Calculated properties

1. Y6GaTe2S3 (C2/m): r²SCAN+rVV10 density 5.41 g/cm³, energy above competing phases 52 meV/atom, cohesive energy 5.41 eV/atom, states at Fermi level 0.39 per eV per atom
2. monoclinic zirconia (P21/c), start: r²SCAN: G₀W₀@r²SCAN least direct gap by G0W0 from r2SCAN 5.62 eV, excess of the least direct gap over the band gap by G0W0 from r2SCAN 0.05 eV [measured: smallest direct gap = 5.3 eV (monoclinic, electron energy loss spectroscopy)]
3. LaIr4Ge6 (I-42m): r2SCAN formation energy -0.5 eV/atom
4. ZrNb5C4 (C2/m), (11-1) surface: LDA surface energy 2.9 J/m2
5. ZnBeSi2N4 (I-4): HSE06 calculated band gap 4.8 eV
6. Be4Te3Se (I-42m): r²SCAN+rVV10 density 4.92 g/cm³, energy above competing phases 22 meV/atom, cohesive energy 3.78 eV/atom
7. β-sodium diuranate: r2SCAN depth of the self-trapped electron's level 1.62 eV, electron self-trapping energy 0.76 eV
8. hexagonal ZrRuAs(21-31): r²SCAN+rVV10 surface energy 2.0 J/m2
9. NbSiSb (P4/nmm): r2SCAN mean energy of a set of vacancies 2.26 eV
10. Sr2Cd3 (Cmcm): r2SCAN formation energy -0.3 eV/atom
11. CrGe8As7Te20 (Cm): r²SCAN+rVV10 bulk modulus 36 GPa
12. In24Al7SbP32 (P-43m): HSEsol calculated band gap with spin-orbit coupling 0.77 eV, density 4.38 g/cm³, energy above competing phases 38 meV/atom